Calculated properties

[r²SCAN] (11-20) rhombohedral SrMgPdAg surface (R3m), t_film = 9.2 Å: average nearest-neighbour interatomic distance = 2.784 angstrom, film thickness (nucleus to nucleus) = 6.925 angstrom, minimum nearest-neighbour distance = 2.584 angstrom
[SevenNet-l3i5 (machine-learned potential)] monoclinic MgCdZn2Te4 (Pm): ΔE_f = -0.56 eV/atom
[HSE06] tetragonal V3W2Al (P4/mmm): mean density of states in a window of roughly ±0.2 eV centred on E_F = 0.479 states/eV per atom
[SCAN] tetragonal Ti3Ta2NbRu6 (P4mm), Mo dopant on a Ta site (site 2 of 2), site fraction 1/4 (remark: doubtful: it includes the strain energy of another functional's geometry): substitution energy = 1.35 eV
[PET-MAD-S 1.6 (machine-learned potential)] trigonal Hf3NbAl2 (P-3m1): volume = 19.0 Å^3/atom
[PET-OMat-S (machine-learned potential)] rhombohedral La3Ir2 (R-3), Gd dopant on a La site (14-fold site), site fraction 1/18: substitution energy = -0.14 eV
[r²SCAN] triclinic Ba4PI5 (P-1): a-axis lattice constant = 4.926 angstrom, lattice constant b = 9.597 angstrom, unit-cell parameter c = 11.01 angstrom
[PBEsol] tetragonal CaNiRuGe2 (I-4m2): lowest zone-center optical phonon frequency (negative if imaginary) = 142.0 cm-1
[r²SCAN] monoclinic Cd5HgTe6 (C2): hole effective mass (harmonic mean over directions) = 0.170 m0
[PBEsol] tetragonal Fe4Ir (I4/m): volume = 11.8 Å^3/atom
[WC] monoclinic MgCd3Zn2O6 (Pm), Cu dopant on a Zn site (site 1 of 2), site fraction 1/4: net μ_spin per cell = 1.031 μB, highest spin moment of any atom = 0.545 μB
[HSE06] Ti4NbC4 (I4/m): mean density of states in a window of roughly ±0.4 eV centred on E_F = 0.292 states/eV per atom
[vdW-DF-cx] rhombohedral SrCoGe2 (R-3m): mean density of states in a window of roughly ±0.2 eV centred on E_F = 0.765 states/eV per atom, average band velocity magnitude at E_F = 3.208 10⁵ m/s, spin polarization near E_F = -18.43 %, highest spin moment of any atom = 0.320 μB
[PBEsol] VAu2 (Cmcm): volume = 16.1 Å^3/atom; vs experiment: volume 15.93 Å³/atom (diffraction)
[r2SCAN+rVV10] Ta6VRu (I4/mmm), W substituting for V, 1 in 4: substitution energy = -0.21 eV
[rMS-RPBEl] Mg4PdAu2, (0001) film, about 15 Å thick (on the ordered crystal's own axes), with Cd for the outermost Mg: mean density of states in a window of roughly ±0.2 eV centred on E_F = 0.314 states/eV per atom
[PBEsol] monoclinic Ca2Ag3AuGe2S8 (P2) (remark: doubtful: the cell and its end members may not have kept one structure): CaAg2GeS4–CaAu2GeS4 mixing energy (I222 endmembers as reference) = 4.253 meV per atom
[LDA] MoNiAl10 (R-3), Mn substituting for Ni, 1 in 4 (remark: doubtful: it includes the strain energy of another functional's geometry): substitution energy = -0.56 eV
[PBEsol] cubic AuBiAs (P213): calculated band gap = 0.00 eV
[PBEsol] Pb3GeTe12 (I4/mmm): mean density of states in a window of roughly ±0.4 eV centred on E_F = 0.435 states/eV per atom
[HISS] (010) monoclinic Ga3Al2P4Sb surface (Cm), t_film = 3.9 Å: ionization energy = 6.26 eV
[PBEsol] ScPd5In2 (I4/mmm), neutral In vacancy, 32-atom cell: mean density of states in a window of roughly ±0.4 eV centred on E_F = 0.392 states/eV per atom
[PBEsol] infinite-layer CaCuO2, Se dopant on an O site, site fraction 1/16: substitution energy = 4.20 eV
[PBEsol] monoclinic Mg2Co3CuO6 (Pm) (remark: not the ground state): volume = 9.2 Å^3/atom